Calculated properties

| crystal | space group | case | method | remark | theoretical smallest direct gap [eV] | experiment |
|---|---|---|---|---|---|---|
| Li2ClF | P4/mmm | - | PBE+D3(BJ) | - | 6.610 | - |
| Ga3AlO6 | Cm | +1.6% uniaxial strain along [010] | WC | - | 2.340 | Al0.5Ga1.5O3 (alloy, monoclinic beta, C2/m): band gap 5.15 eV (film, XPS energy loss onset) |
| anatase-type ZrO2 | I41/amd | - | HSE06 | - | 5.829 | ZrO2 (monoclinic, P21/c): smallest direct gap 5.3 eV (electron energy loss spectroscopy) |
| ordered Ga0.125Al0.875N | P3m1 | keeping the InAl7N8 lattice | TASK | - | 4.625 | - |
| spinel CdAl2S4 | Fd-3m | - | GLLB-SC | - | 4.171 | CdAl2S4 (I-4): band gap 3.94 eV (single crystal, 85 K, transmittance and reflectance) |
| CdP4 (cadmium tetraphosphide) | P2_1/c | uniaxial strain ∥ [001]: +2.25% | HSE06 | - | 1.234 | unstrained CdP4 (P21/c): band gap 0.91 eV |
| Bi3SbTe6 | - | two-dimensional (2D) nanosheet | PBEsol | - | 1.129 | - |
| ZrSnS3Se | P3m1 | -0.75% biaxial strain in the (0001) plane | HSE06@PBE | - | 2.180 | - |
| cubic zinc telluride | - | uniaxial strain ∥ [110]: -4.5% | PBE0 | - | 2.437 | unstrained ZnTe (cubic, F-43m): band gap 2.28 eV (300 K, direct) |
| ordered CuGa0.5Al0.5O2 | P-3m1 | (0001) in-plane biaxial strain of +3% | r²SCAN | - | 2.484 | - |
| ordered Sn0.5Ge0.5ScSbS4 | C222 | - | HSEsol | doubtful: the step to a band edge, which was taken from another method's bands, may not hold here | 0.456 | - |
| GaS (gallium monosulfide) | R-3m | - | r2SCAN+D4 | - | 2.152 | GaS (3-layer polytype, R-3m): band gap 2.55 eV (film, room-temperature photoluminescence) |